Calculated properties

We ran r²SCAN on Si on Ti's site in a stack of orthorhombic Hf0.5Zr0.5O2 between TiN(111) electrodes with 5.6 more O per nm² (in the electrode's outer plane at interface 1, at a site bonded to 3 N + 3 O, 6.3×10¹³ per cm²) (remark: one site in one model; not checked against measurements) and found that its formation energy at the electrode's Fermi level (against Si and hcp Ti) is 4.03 eV.
We ran HSE06 ΔSCF on r2SCAN geometries on an O atom (neighbours Zn at 1.98 Å (which has 4 O), Zn at 2.04 Å (4 O), In at 2.16 Å (4 O), In at 2.17 Å (5 O); 3.47 Å from the defect) at an O vacancy holding one H (charge -1; as H on metal; the missing O was bonded to 1 In, 1 Ga and 1 Zn; nearest metals Ga at 1.7 Å, Zn at 1.9 Å, Zn at 2.9 Å, In at 3.2 Å and In at 3.6 Å) in low-density amorphous InGaZnO4 (5.24 g/cm³) (remark: not checked against measurements; a learned potential made the glass; it may ionize in a larger cell; metals trap two of the electrons, and in HSE06 such forms are almost never as stable as charge +1; without the cell's charged background, about 0.2 eV higher per unit of positive charge) and found that its core-level O 1s binding-energy shift (relative to its element's mean in the defect-free film) is -1.12 eV.
When the band of the bend of SiH bonded to three Si (4 modes per cell) at the reacting site before the step Cl* + H* → HCl(g) (at two bonded surface atoms (Si-Cl and Ge-H)) on Si(110) slab with H atoms on the remaining surface sites (computational cell 1.3 nm² in area) is calculated with PBEsol, the harmonic wavenumber (intensity-weighted mean) is 587 cm-1.
We ran LAK on r2SCAN geometries on an O atom (bonded to 4 In; 3.82 Å from the defect) at an O vacancy holding one H (charge +1; as H on metal; the missing O was bonded to 3 In; nearest metals In at 2.1 Å, In at 2.2 Å, In at 2.3 Å, In at 3.5 Å and In at 3.8 Å) in a-InGaZnO (In:Ga:Zn = 10:1:1) (remark: such values missed their lab check; a learned potential made the glass) and found that its quadrupole coupling C_Q of ¹⁷O is 1.43 MHz.
We ran rev-vdW-DF2 on N-(trimethylsilyl)dimethylamine on clean Rh(111) (non-dissociative adsorption, θ = 1.01 nm⁻²) and found that its shortest bond from adsorbate N to surface Rh is 2.29 Å.
When the reaction CH3C* → CH2C* + H* on Si-terminated Mo5Si3(110) is calculated with RPBE//rev-vdW-DF2 (remark: not checked against measurements), the reaction energy (each species adsorbed separately) is 0.09 eV.
When the jump of one solute Ir atom into a neighboring Nb vacancy in Nb [Im-3m] (2.86 Å jump with fractional vector 0.5, 0.5, 0.5) is calculated with r2SCAN + a wind-force scattering model (remark: this method missed its lab check; its sign is often wrong in transition metals), the electron-wind coefficient K, the wind's effective charge times the resistivity (negative if pushed along the electron flow) (current along the jump) is 80 μΩ cm.
When an O atom (bonded to 3 In and 1 Ga; to 2 In and 1 Ga without the defect; 2.74 Å from the defect) at an O vacancy holding one H (charge -1; as H on metal; the missing O was bonded to 2 In and 1 Ga; nearest metals In at 1.4 Å, In at 1.9 Å, Ga at 2.2 Å, In at 3.4 Å and In at 3.4 Å) in a-InGaO (In:Ga = 2:1) is calculated with LAK on r2SCAN geometries (remark: such values missed their lab check; a learned potential made the glass; metals trap two of the electrons, and in HSE06 such forms are almost never as stable as charge +1; the sign means little, as η is near 1), the quadrupole coupling C_Q of ¹⁷O is 2.47 MHz.
We ran r2SCAN-D4//PBE0-D3(BJ) on the gas-phase reaction PtO → Pt + O (remark: not checked against measurements; spin-orbit coupling is treated only roughly; a ground state's spin is unsure) and found that its reaction enthalpy at 298 K is 415.1 kJ/mol.
In experiments on SrHg (Pm-3m), a = 3.955 Å. We ran r²SCAN on SrHg [Pm-3m] and found that its lattice constant a is 3.968 Å.
When the gas-phase reaction TiCp2(OiPr)2 → TiCp2(OH)(OiPr) + propene is calculated with transition-state theory on PBE0-D3(BJ) (remark: not checked against measurements), the log10 of the high-pressure rate constant in s⁻¹ (200 °C) is -14.3, the log10 of the high-pressure rate constant in s⁻¹ (300 °C) is -9.5 and the log10 of the high-pressure rate constant in s⁻¹ (400 °C) is -6.0.
We ran LAK ΔSCF on r2SCAN geometries on an O atom (neighbours Ga at 1.84 Å (which has 4 O), Ga at 1.89 Å (5 O), Zn at 1.92 Å (5 O)) in a-InGaZnO (In:Ga:Zn = 1:1:2) (quenched structure 2, no defects) (remark: not checked against measurements; a learned potential made the glass) and found that its core-level O 1s binding-energy shift (relative to its element's mean in the defect-free film) is 0.06 eV.
When the initial uptake of bis(ethylcyclopentadienyl)ruthenium after the inhibitor aniline (100 Pa; a layer with a one-molecule gap in each cell wherever it stays) on clean Ru(0001) vs. SiOCH modelled as methylated a-SiO2 with 2.8 Si-CH3/nm² and 1.4 OH/nm² (precursor partial pressure 10 Pa) is calculated with transition-state theory on optB88-vdW//r2SCAN+rVV10 (no better than guessing on published processes) (remark: r2SCAN+rVV10 missed its lab check on sticking probabilities; first steps on ideal surfaces, not a film's selectivity; one patch of a glass that a learned potential made; the slab may have a lower form; this approach missed its lab check on selectivity; uptake on Ru(0001) may be too high; uptake on SiOCH is rough), the log10 of the uptake rate on Ru(0001) over that on SiOCH (250 °C) is 14.7 and the log10 of the uptake rate on Ru(0001) over that on SiOCH (350 °C) is 12.4.
When (cyclopentadienyl)indium adsorbed on a full inhibitor layer of (dimethylamino)trimethylsilane (bound by SiMe3(NMe2) + H* → SiC3H9* + C2H7N; 2.8 per nm²) on amorphous SiO2 with 4.1 OH/nm² (1.45 nm² slab cell, gas phase at 10 Pa) is calculated with transition-state theory on rev-vdW-DF2//r2SCAN+rVV10 (remark: not checked against measurements; one patch of a glass that a learned potential made; the slab has a lower form; with estimated vibrations), the log10 of the equilibrium fractional coverage by the intact molecule, ignoring reactions (250 °C) is -9.3.
When an isolated pair of neutral Na and Hf atoms (lowest electronic state found, relative to the separate atoms) is calculated with scalar-relativistic PBE0 (remark: not checked against measurements), the interaction energy (0.25 Å apart) is 7563.3 eV, the interaction energy (0.3 Å apart) is 4843.4 eV, the interaction energy (0.35 Å apart) is 3205.8 eV, the interaction energy (0.4 Å apart) is 2211.2 eV, the interaction energy (0.45 Å apart) is 1576.2 eV and the interaction energy (0.5 Å apart) is 1146.5 eV.
When the reaction Si(CH3)2(OC(CF3)(CHC(CF3)(O)))* → hfac* + Si(CH3)2* on Ru(0001) (hfac: hexafluoroacetylacetonate) is calculated with optB88-vdW//rev-vdW-DF2 (remark: not checked against measurements), the reaction energy (each species adsorbed separately) is 0.17 eV.
We ran PBE0-D3(BJ)//ωB97X-D3(BJ) on the gas-phase dissociative electron attachment e⁻ + In(MeCp) → In⁻ + MeCp (remark: not checked against measurements; an atom's spin-orbit lowering may be too small) and found that its thermochemical threshold energy at 0 K is 2.62 eV.
When the reaction MoCp2* + O* → Mo(cyclo[CCHCHCHCH])(Cp)* + OH* on Mo(111) is calculated with harmonic transition-state theory on optB88-vdW//rev-vdW-DF2 (remark: the same calculation in rev-vdW-DF2 missed its lab check on barriers; a lower minimum than the products' lies just after the saddle), the log10 of the backward rate constant in s⁻¹ (300 °C, per site at unit coverages) is 7.8.
When an F atom (bonded to 2 Al of the surface) of the adsorbed product of the step MoF6 → MoF5* + F* on adsorbate-free Al (111) facet (0.91 nm⁻² coverage) is calculated with r2SCAN ΔSCF on r2SCAN+rVV10 geometries (remark: not checked against measurements; the product may have lower forms), the core-level F 1s binding-energy shift (relative to F bonded to Mo in gaseous MoF6, after adding the adsorbate-free surface's work function) is -2.96 eV, the initial-state part of the F 1s shift (relative to F bonded to Mo in gaseous MoF6, after adding the adsorbate-free surface's work function) is -0.78 eV and the final-state (screening) part of the F 1s shift (relative to F bonded to Mo in gaseous MoF6, after adding the adsorbate-free surface's work function) is -2.18 eV.
When a substitutional Bi atom (BiTa) in Ta [Im-3m] is calculated with r2SCAN + defect scattering theory, the residual resistivity in the dilute limit is 7.58 μΩ cm per at.%.
When the reaction cyclo[CH2CH2CHCHCH]* → CpH* + H* on Si-terminated NiSi2(111) is calculated with harmonic transition-state theory on optB88-vdW//rev-vdW-DF2 (remark: the same calculation in rev-vdW-DF2 missed its lab check on barriers; the barrier may be too low, as DFT didn't follow the whole path), the log10 of the forward rate constant in s⁻¹ (200 °C) is 3.9, the log10 of the forward rate constant in s⁻¹ (300 °C) is 5.7, the log10 of the forward rate constant in s⁻¹ (400 °C) is 7.0 and the log10 of the backward rate constant in s⁻¹ (300 °C, per site at unit coverages) is 6.0.
We ran LC-ωPBE-D3(BJ)/SMD//B3LYP-D4 with no outer waters on the reaction [SnCl(H2O)3]⁺ + Cl⁻ ⇌ [SnCl2(H2O)2] + H2O in aqueous solution (remark: the same calculation in ωB97M-V/SMD missed its lab check; the method's mean absolute error on like measurements is 8.8 log units) and found that its log10 of the binding constant at 25 °C is 10.2.
We ran LAK + defect scattering theory on Ru at the Al position (RuAl) in IrAl [Pm-3m] (remark: not checked against measurements; may not be converged with the cell's size; spin-orbit coupling would change it) and found that its residual resistivity in the dilute limit is 31.3 μΩ cm per at.%.
We ran PBE0-D3(BJ)/SMD//B3LYP-D4 on the aqueous cleavage of the Si-O bond of Si(OH)F2-OSi(OH)3 (a cluster model of SiO2) by HF2⁻ with NH4⁺ (3 further explicit waters, etchant at 1 mol/L, its parts already together, an alternative to the lowest path found, associative path) (remark: this method missed its lab check) and found that its Gibbs energy barrier at 25 °C (largest rise from the reactants or any minimum reached first) is 39.7 kJ/mol.
When the band of the N-H stretch of hydrogen-bonded NH bonded to three Al (one mode per cell) at the reacting site after the step N-H* + Hf(NEtMe)4 → N-Hf(NEtMe)3* + HNEtMe on NH2/H-terminated AlN(10-10) (one NH2 on each surface Al, one H on each surface N) (computational cell 0.9 nm² in area) is calculated with rev-vdW-DF2 (remark: not checked against measurements; the product may have lower forms), the infrared intensity (per cell, field normal to the surface) is 22 km/mol.
We ran r²SCAN on migration of the H interstitial in HfN [Fm-3m] (rate-limiting transition state for 3D diffusion, H with 2 Hf and 2 N neighbors) and found that its shortest H-Hf distance is 1.67 Å, its shortest H-N distance is 1.86 Å, its distance of H from the nearest ideal Hf site is 1.60 Å and its length of H's hop is 2.26 Å.
When the gas-phase reaction GaCl2(OPh) → GaCl2 + OPh is calculated with PBE0-D3(BJ), the Ga-O distance to the leaving ligand in the reactant is 1.763 Å, the total Wiberg-Mayer bond order to the leaving ligand is 0.81, the relaxed force constant of the bond that breaks is 376 N/m, the Bader charge on the leaving ligand in the reactant is -0.62 e and the electronic dissociation energy to unrelaxed fragments is 313 kJ/mol.
When the reaction Ru(C6H6)(chd) → Ru(C6H6)* + chd (Ru(C6H6)(chd) = (benzene)(1,3-cyclohexadiene)ruthenium) on amorphous HfO2 with 6.7 OH per nm² (1.19 nm² cell, gas at 10 Pa) is calculated with transition-state theory on HSE06-D3(BJ)//r2SCAN+rVV10 (remark: r2SCAN+rVV10 missed its lab check on sticking probabilities; a higher saddle may lie on the way; a lower path may exist; a structure isn't fully relaxed; crowded by its periodic images; one patch of a glass that a learned potential made; the saddle covers only part of the step; the saddle may be that of another motion; with estimated vibrations), the log10 of the net rate per site in s⁻¹, ignoring competing reactions (150 °C) is -22.4, the log10 of the net rate per site in s⁻¹, ignoring competing reactions (250 °C) is -16.2, the log10 of the net rate per site in s⁻¹, ignoring competing reactions (350 °C) is -13.7 and the log10 of the net rate per site in s⁻¹, ignoring competing reactions (450 °C) is -12.1.
When the ZrCl4/Ge(100) adsorption system, bare p(2×2) substrate with buckled dimers (non-dissociative adsorption, θ = 0.78 nm⁻²) is calculated with r2SCAN+rVV10, the deformation energy of the surface is 0.29 eV, the deformation energy of the adsorbate is 1.26 eV, the interaction energy of the deformed adsorbate and surface is -2.80 eV, the nonlocal dispersion term of the adsorption energy is -0.46 eV, the zero-point energy change on adsorption is 0.01 eV and the highest harmonic wavenumber of the adsorbate is 403 cm-1.
When the reaction Si-N + CH3OH → Si-OCH3 + H-N of one molecule with one Si-N bond in hydrogenated amorphous silicon carbonitride (a-SiCN:H, 39 at.% H, Si36N22C28H54 cell) (one representative bond, length 1.72 Å, reacting Si center with 2 N and 2 C neighbors, departing N with 3 Si at 113° and 121° relative to the bond) is calculated with transition-state theory on r2SCAN+rVV10 (remark: not checked against measurements; the glass is a bond-switching model; the attacked bond doesn't fully break; no tunnelling or back reaction), the log10 of the prefactor in s⁻¹ (including the zero-point term, 25 °C) is 12.0, the log10 of the rate constant in s⁻¹ (once the molecule is beside the bond, 400 °C) is -5.4, the log10 of the rate per bond in s⁻¹ (in equilibrium with the gas at 1 bar, 400 °C) is -8.0, the log10 of the prefactor in s⁻¹ (including the zero-point term, 400 °C) is 11.1, the log10 of the rate constant in s⁻¹ (once the molecule is beside the bond, 900 °C) is 1.4 and the log10 of the rate per bond in s⁻¹ (in equilibrium with the gas at 1 bar, 900 °C) is -2.7.
When a free-standing TiO2(100) thin film (rutile, P42/mnm, 6 cation layers) (2 by 2 cell, each surface having taken up 5 H2O for every 54 Å²) is calculated with r2SCAN+rVV10 (remark: not checked against measurements; some molecules are loosely bound and turn easily; sensitive to the arrangement of H; the k-mesh can miss a band edge), the ionisation energy (mean of both faces) is 6.47 eV, the electron affinity (mean of both faces) is 3.96 eV and the theoretical band gap (counting any surface states) is 2.51 eV.
When one Pb atom on defect-free freestanding single-layer 1T-HfS2 is calculated with rev-vdW-DF2 on r2SCAN+rVV10 geometries (remark: not checked against measurements; may not be converged; assumes that the spin changes freely), the barrier to pass through the sheet from where it lands is 4.73 eV.